First-principles data

At the AM05 level, Pb3SnO6 (space group R-3) shows an average volume per atom of 15.0 Å3/atom.

According to AM05, La6AlInC2 (space group Fm-3m, cubic) has an average volume per atom of 27.4 Å3/atom.

According to MS-PBEl, La2SbSe (space group C2/m, monoclinic) has an average volume per atom of 31.6 Å3/atom.

At the DFT-HSE06 level, LaRh2B2C (space group I4/mmm, tetragonal) shows an average volume per atom of 12.8 Å3/atom.

At the DFT (LDA) level, CdSnAsSb (space group R3m, rhombohedral) shows an average volume per atom of 30.0 Å3/atom.

At the SevenNet-l3i5 (machine-learned potential) level, MgGe4Se5 (space group C2/m) shows an average volume per atom of 22.8 Å3/atom.

At the DFT-r2SCAN level, Ba6SnPb2Ge3 (space group C2, monoclinic) shows an average volume per atom of 37.3 Å3/atom.

At the PET-OMat-S (machine-learned potential) level, AgTaS3 (space group Cmcm) shows an average volume per atom of 18.9 Å3/atom. When it is measured, the volume is 18.39 Å³/atom (diffraction).

According to PET-OMat-S+D3(BJ) (machine-learned potential), SbNS2Cl6 (space group Immm) (at 1.5 GPa) has an average volume per atom of 23.4 Å3/atom. In the lab, SbNS2Cl6 (Immm) at ambient pressure shows a volume of 26.22 Å³/atom (diffraction).

According to DFT-PBEsol, Ca2ThTe4 (space group Cmmm, orthorhombic) has an average volume per atom of 35.4 Å3/atom.

At the HISS level, LaCuSi (space group P63/mmc, hexagonal) shows an average volume per atom of 21.6 Å3/atom. In experiments on it, the volume is 21.41 Å³/atom (diffraction).

According to PET-MAD-S 1.6 (machine-learned potential), lutetium pyrosilicate (Lu2Si2O7) (space group C2/m, monoclinic) has an average volume per atom of 12.5 Å3/atom. In experiments on it, the volume is 12.51 Å³/atom (293 K, diffraction).

According to DFT-r2SCAN, Mg2CdZnSe4 (space group Cm, monoclinic) has an average volume per atom of 26.0 Å3/atom.

According to HSE06+D3(BJ), HfNAt (space group Pmmn, orthorhombic) has an average volume per atom of 23.8 Å3/atom.

According to optPBE-vdW, LaVO4 (space group P4/nbm) (at 3 GPa) has an average volume per atom of 13.4 Å3/atom. Measurements on LaVO4 (P21/c) at ambient pressure find a volume of 13.90 Å³/atom (293 K, diffraction).

At the r2SCAN+rVV10 level, NbTaSnSe6 (space group P3m1, trigonal) shows an average volume per atom of 23.5 Å3/atom.